Calculated properties

| crystal | space group | system | method | calculated band gap [eV] | experimental value |
|---|---|---|---|---|---|
| ordered Cd0.25Zn0.75S | P3m1 | +1% (0001) biaxial strain | HSE06 hybrid DFT | 2.8 | Cd0.25Zn0.75S (alloy, P63mc): band gap = 3.2 eV (film, optical absorption) |